DFT results

r2SCAN0 run on C15 HfMo2 finished: lattice constant a = 7.522 Å [measured: a = 7.56 Å (C15 Cu2Mg type)]
HSE06+D3 run on C15 ScAl2 (Fd-3m) finished: lattice constant a = 7.443 Å [measured: a = 7.579 Å (MgCu2 type)]
revPBE+D3 run on NiWO4 (P2/c) (remark: D3 may have made this false) finished: static permittivity = 19 [measured: static permittivity 12.4 (powder, microwave Hakki-Coleman resonator)]
vdW-DF2 run on alpha-bismuth triborate finished: isotropic shear modulus = 24.9 GPa, isotropic Young's modulus = 64.2 GPa, isotropic Poisson's ratio = 0.287, elastic constant C11 = 181 GPa, elastic constant C12 = 68.0 GPa, elastic constant C13 = 60.2 GPa
PBE0 run on La4InSbS9 (P41212) finished: volume = 25 Å³ per atom [measured: volume 24.90 Å³/atom (293 K, diffraction)]
vdW-DF-cx run on lanthanum oxybromide (LaOBr) (P4/nmm) finished: lattice constant a = 4.124 Å, lattice constant c = 7.339 Å [measured: a = 4.159, c = 7.392 Å]
G₀W₀@PBE run on Na2SrGeS4 (R3c), on the r2SCAN structure finished: calculated least direct gap = 4.34 eV [measured: band gap 3.8 eV (powder, optical absorption edge)]
G₀W₀@r2SCAN run on cubic yttria (Ia-3), r2SCAN-optimized structure finished: calculated least direct gap = 6.24 eV [measured: band gap 5.6 eV (approximate)]
HISS run on Zn3P2S8 (P-4n2), on the r2SCAN structure finished: calculated least direct gap = 3.96 eV [measured: band gap 3.12 eV (optical)]
r2SCAN+D3 run on CaMg2 (P63/mmc) finished: lattice constant a = 6.184 Å, lattice constant c = 10.006 Å [measured: a = 6.22, c = 10.1 Å (MgZn2 type (C14))]
vdW-DF2 run on boron carbide (B4C) (Cm) (remark: in the model cell's axes, which needn't be the real crystal's) finished: elastic constant C11 = 498 GPa, elastic constant C12 = 79.3 GPa, elastic constant C13 = 82.8 GPa, elastic constant C33 = 532 GPa, elastic constant C44 = 214 GPa, elastic constant C66 = 186 GPa
B3LYP run on δ-yttrium(III) sulfide (P21/m) finished: calculated band gap = 2.9 eV [measured: band gap 2.58 eV (monoclinic)]